Computed values

Crystal & Space group & System & Theory & Remark & Result & experimental value \\
\hline
MgBe₃Te₄ & P-4m2 & - & r2SCAN+rVV10 & - & density 4.69 g/cm³; energy above competing phases 39 meV/atom; cohesive energy 3.50 eV/atom & - \\
RbInO₂ & R-3m & - & r2SCAN+rVV10 & - & magnetic moment 0.0 μB/atom & - \\
zircon-type YVO₄ & - & - & r2SCAN+rVV10, harmonic & - & lowest optical phonon at Γ (negative if imaginary) by r2SCAN 82 cm⁻¹; highest phonon at Γ without the LO shift by r2SCAN 921 cm⁻¹; lowest phonon among the waves that double the cell (negative if imaginary) by r2SCAN 59 cm⁻¹; most imaginary phonon (negative, or 0 if there is none) by r2SCAN 0 cm⁻¹; top of the phonon spectrum by r2SCAN 976 cm⁻¹; mean phonon frequency by r2SCAN 393 cm⁻¹ & highest zone-centre phonon = 890 cm⁻¹ (spontaneous Raman) \\
NbPo2 & C2/m & - & r2SCAN+rVV10 & - & shear modulus 21 GPa; Young's modulus 54 GPa & - \\
Ca₃MoO₆ & P2₁/c & - & r2SCAN & - & magnetic moment 0.0 μB/atom & - \\
Se48S7 & C2 & - & HSE06 & - & calculated band gap 2.6 eV & - \\
Mg₁₃Sb₉ & R-3m & - & r2SCAN+rVV10 & with most of the surface rearranged & elongation of the equilibrium shape 1; sphericity of the equilibrium shape 0.83 & - \\
CuMgSbO₄ & Imma & - & r2SCAN & - & shear modulus 52 GPa; Young's modulus 137 GPa & - \\
Ta₄WGe₃ & I4/mcm & (001) surface & r2SCAN & - & surface energy 2.0 J/m2 & - \\
Rb₂Ge₂Se₅ & I-42m & - & r2SCAN+rVV10 & - & density 3.86 g/cm³; energy above competing phases 46 meV/atom; cohesive energy 3.35 eV/atom & Rb2Ge2Se5 (phase not stated): density = 4.04 g/cm³ (calculated from X-ray cell) \\
CsGeBr3 & Cmc21 & - & HSE06+D3 & - & magnetic moment 0.0 μB/atom & - \\
TaRh₂B₂ & P3₁ & - & r2SCAN & - & volume 12 Å³/atom & - \\
Sb₂S₃ & R-3m & - & r2SCAN+D4 & - & magnetic moment 0.0 μB/atom & - \\
K₅Ba₃Bi₄Hf₄O₂₄ & P-42m & - & r2SCAN & - & shear modulus 91 GPa; Young's modulus 227 GPa & - \\
Ga₄GeAs₃ & P-43m & (331) surface & r2SCAN & - & surface energy 0.8 J/m2 & - \\
Sr₂Cd₂As₃ & C2/m & - & r2SCAN+rVV10 & - & formation energy -0.9 eV/atom & - \\
K₃Ba₅Pt₄Zn₃C₁₂P & P3m1 & - & r2SCAN+rVV10 & - & magnetic moment 0.0 μB/atom & - \\
TbCu₂Si₂ & I4/mmm & - & r2SCAN & - & density 7.29 g/cm³; states at Fermi level 0.234 per eV per atom & - \\
Th₅Ge₃ & P6₃/mcm & - & r2SCAN & - & density 10.29 g/cm³; energy above competing phases 58 meV/atom; cohesive energy 5.82 eV/atom; states at Fermi level 0.56 per eV per atom & - \\
LaZr₃₅ & P-6m2 & - & PBEsol & - & bulk modulus 95 GPa & - \\
Nb₂MnFe₂Si & Cmcm & - & r2SCAN & - & calculated band gap 0.0 eV & - \\
MgZnWO5 & C2/c & - & r2SCAN & - & shear modulus 22 GPa; Young's modulus 59 GPa & - \\
Sc₂Sn₃Bi & I4₁/amd & (001) surface, different surface termination & r2SCAN & - & surface energy 0.6 J/m2 & - \\
NaSr₃AlSb₂Se₂ & P2/m & - & r2SCAN & - & formation energy -1.4 eV/atom & - \\
Be₃Al₂N₄ & P6₃/mmc & - & HSE06 & - & calculated least direct gap 6.09 eV; density 2.99 g/cm³; energy above competing phases 132 meV/atom & - \\
Li₂LaSiN₃ & C2/m & - & r2SCAN & - & density 3.75 g/cm³; energy above competing phases 142 meV/atom; cohesive energy 4.85 eV/atom & - \\
La₃SiTe₂ & I4/mmm & (001) surface & r2SCAN+rVV10 & - & work function 3.2 eV & - \\
Pb12Ti11MoO35F & P4mm & - & r2SCAN & - & magnetic moment 0.0 μB/atom & - \\
WMoO6 & P21/c & - & r2SCAN+U & - & formation energy -2.0 eV/atom & - \\
Na₂Zn₂Al₇P₉ & P3m1 & - & r2SCAN+rVV10 & - & volume 20 Å³/atom & - \\
NiGa2S4 & P-3m1 & - & HSE06 & - & calculated least direct gap 2.09 eV & smallest direct gap = 1.71 eV (0 K, direct absorption edge against temperature) \\
ScTiN₂ & R-3m & (10-14) surface, slab: large & RPBE & - & adsorption energy of H by RPBE 0.57 eV & - \\